First-principles data

tetragonal SrBrI (P4/nmm); r2SCAN meta-GGA; softest optical mode frequency at q = 0 (negative if unstable) 32.28 cm^-1; average electronic part of the relative permittivity 3.751; directionally averaged long-wavelength refractive index 1.937; birefringence (n_e − n_o) 0.007
Ag2CdSnS4 (I-42m); DFT-LDA (remark: doubtful: the gap is so narrow that the bands may be crossed or inverted); calculated bandgap 0.1 eV
rhombohedral SrAg4Sb2 (strontium silver antimonide) (R-3m); DFT (PBEsol); volume 22 Å3/atom [measured: volume = 23.19 Å³/atom (295 K, diffraction)]
hexagonal WCoP (tungsten cobalt phosphide) (P-62m); SOGGA; volume 12 Å3/atom